Simulation summary

Formula & Symmetry & Case & Functional & Remark & Result & experiment \\
\hline
monoclinic InSe & C2/m & - & PBE+D3(BJ) & - & volume 26 Å³ per atom & - \\
zinc blende aluminum monophosphide & F$\bar{4}$3m, #216 & - & PBEsol & - & volume 20 Å³ per atom & - \\
51R-carborundum & - & -0.75% uniaxial deformation along [0001] & MACE-MPA-0 (machine-learned potential) & - & volume 11 Å³ per atom & unstrained SiC (51-layer polytype, R3m): volume = 10.34 Å³/atom (diffraction) \\
rhombohedral NaYF$_{4}$ (sodium yttrium tetrafluoride) & R$\bar{3}$m, #166 & at 7.5 gigapascals & LDA & - & volume 12 Å³ per atom & - \\
BiSbSeTe2 & - & sheet, +1.5% uniaxial strain along a shortest lattice vector & HSE06@PBE & - & computed smallest direct gap 1.389 eV & - \\
HfZr3O8 & Amm2 & at 10 GPa & PBE & - & longest distance from O to its first shell of neighbours 2.079 Å; change in volume -5.148 % & - \\
Zr2Mo2InTe8 & Imm2 & +1% biaxial strain in the (001) plane & PBE & - & longest distance from Mo to its first shell of neighbours 3.290 Å; strain normal to the (001) plane -0.867 % & - \\
cubic double perovskite GaO$_{6}$SbSr$_{2}$ & - & - & PBEsol & - & computed smallest direct gap 1.024 eV & - \\
monoclinic Nb$_{2}$O$_{5}$ (diniobium pentoxide) & P2$_{1}$/m, #11 & - & PBE+D3(BJ) & - & volume 13 Å³ per atom & Nb2O5 (C2/c): volume = 11.91 Å³/atom (diffraction) \\
delafossite CuInO2 & R-3m & - & vdW-DF-cx & - & mean electron effective mass 0.48 electron masses & - \\
antiperovskite Fe$_{3}$NRh & - & biaxial ε$_{∥}$ = +1%, (001) plane & LDA (VWN) & - & density of states within about 0.2 eV of the Fermi level 1.101 states/eV per atom; spin polarisation near the Fermi level -23.29 %; largest spin moment on one atom 2.435 μB & - \\
rhombohedral N$_{4}$PSc$_{5}$ & R$\bar{3}$m, #166 & biaxial ε$_{∥}$ = +4.5%, (11$\bar{2}$0) plane & PBE & - & density of states within about 0.2 eV of the Fermi level 0.174 states/eV per atom; energy relative to the unstrained cell 48.31 meV/atom; mean in-plane stress, positive in tension 13.12 GPa & - \\
ordered In$_{0.5}$Ga$_{0.5}$S & - & 2D slab & PBE & - & mean distance to the nearest neighbour 2.460 Å; height between the outermost atoms 4.941 Å; lattice constant a 3.769 Å; mean distance from the S site to its 3 nearest neighbours 2.460 Å & - \\
trigonal Co$_{2}$Cu$_{2}$P$_{4}$Sm$_{3}$ & P$\bar{3}$m1, #164 & - & PBE & - & formation energy -0.9 eV per atom & - \\
monoclinic ordered InP$_{0.5}$As$_{0.5}$ & Cm, #8 & - & PBEsol & - & mean distance from the In site to its 4 nearest neighbours 2.591 Å & - \\
chloromagnesite (anhydrous magnesium chloride) & - & - & r2SCAN+D3(BJ)-ATM & - & elastic constant C33 22.57 GPa; elastic constant C44 5.20 GPa; Poisson's ratio (Hill average) 0.254 & - \\
MnP-type nickel monogermanide & - & biaxial ε$_{∥}$ = +0.8%, (010) plane & PBE & - & density of states within about 0.2 eV of the Fermi level 0.304 states/eV per atom; mean in-plane stress, positive in tension 1.222 GPa & - \\
Ru5Pt & P-6m2 & - & PET-OMAD-S (machine-learned potential) & - & lowest optical phonon at the zone centre (negative if imaginary) 73.12 cm⁻¹ & - \\
orthorhombic FeNiPdPt & Pmmm, #47 & - & SevenNet-l3i5 (machine-learned potential) & - & shear modulus (Hill average) 60.14 GPa; Young's modulus (Hill average) 161.6 GPa; Poisson's ratio (Hill average) 0.343; longitudinal speed of sound in a polycrystal 4.476 km/s; transverse speed of sound in a polycrystal 2.187 km/s; elastic Debye temperature 305.4 K & - \\
AlSb (aluminium antimonide) & - & - & rSCAN & - & volume 29 Å³ per atom & volume = 28.86 Å³/atom (diffraction) \\
cubic ordered HgSe$_{0.25}$S$_{0.75}$ & P$\bar{4}$3m, #215 & - & PBEsol+D3(BJ) & doubtful & shear modulus (Hill average) 12.16 GPa; Young's modulus (Hill average) 34.27 GPa; elastic constant C11 70.88 GPa; elastic constant C12 59.05 GPa; elastic constant C44 19.61 GPa; Poisson's ratio (Hill average) 0.409 & - \\
PtCu2Ga2 & R3m & - & PET-OMat-S (machine-learned potential) & - & bulk modulus 116 GPa & - \\
Pt (platinum) & - & - & LDA & - & bulk modulus 308 GPa & bulk modulus = 278 GPa (compressibility) \\
B20 cobalt monosilicide & - & - & PBE & - & density 6.665 g/cm³; mean distance to the nearest neighbour 2.315 Å; lattice constant a 4.426 Å; mean distance from the Co site to its 7 nearest neighbours 2.372 Å & density = 6.65 g/cm³ (cubic), a = 4.447 Å (FeSi type (B20), X-ray diffraction) \\